Simulation summary

| Compound | Space group | System | Theory | Remark | Result | experiment |
|---|---|---|---|---|---|---|
| KLaZrTiO6 | F-43m, cubic | - | hybrid DFT (HSE06) | - | computed smallest direct gap 3.804 eV | - |
| NaBaAgHfS4 | I-4, tetragonal | - | WC | - | computed smallest direct gap 1.795 eV | - |
| C6H11NO5 | P1, triclinic | at 1 GPa | DD-PBE0 | - | computed smallest direct gap 8.948 eV | - |
| K2AgAuS2 | C2/m, monoclinic | - | hybrid DFT (HSE06) | - | computed smallest direct gap 3.368 eV; hole effective mass mh* harmonically averaged over directions 0.988 m_0 | - |
| C5FeO5 | C2/c, monoclinic | at 6 GPa | SOGGA | - | computed smallest direct gap 3.453 eV | - |
| Cu2ZrS3 | P21/m, monoclinic | - | HSE06+D3(BJ) | - | computed smallest direct gap 1.455 eV | - |
| W3MoSe4Te4 | Cm, monoclinic | -1% uniaxial strain along [100] | r2SCAN+D3(BJ) | - | computed smallest direct gap 1.163 eV | - |
| C10H6Se2 | P-1, triclinic | at 0.5 GPa | HSE06+D3 | - | computed smallest direct gap 3.137 eV; hole effective mass mh* harmonically averaged over directions 2.000 m_0 | - |
| SnS2O8 | C2/m, monoclinic | at 2 GPa | rMGGAC | doubtful: the run may have ended in a false, metastable or unconverged electronic or spin state | computed smallest direct gap 4.167 eV | - |
| AsOF | Cc, monoclinic | at 4 GPa | DD-RSH-CAM | - | computed smallest direct gap 7.133 eV | - |
| tetragonal Bi4Ti3O12 | - | at 2.5 GPa | hybrid DFT (HSE06) | - | computed smallest direct gap 3.873 eV | - |
| Pb4SnS2Se3 | R3m, rhombohedral | - | hybrid DFT (HSE06) | - | computed smallest direct gap 0.582 eV | - |
| chalcopyrite MgSiAs2 | I-42d | -4.5% biaxial strain in the (100) plane | optB86b-vdW | - | computed smallest direct gap 0.897 eV | unstrained MgSiAs2 (I-42d): band gap = 1.83 eV |
| BeZn3Se2Te2 | Pmm2, orthorhombic | - | r2SCAN0 | - | computed smallest direct gap 3.340 eV | - |
| Ga6NP5 | P3m1, trigonal | -0.5% biaxial strain in the (0001) plane | hybrid DFT (HSE06) | - | computed smallest direct gap 0.408 eV | - |
| AsTe2 | C2/m | -3% uniaxial strain along [100] | LC-ωPBE | doubtful: the k-points may have missed a band edge, or a crossing of bands | computed smallest direct gap 5.892 eV | - |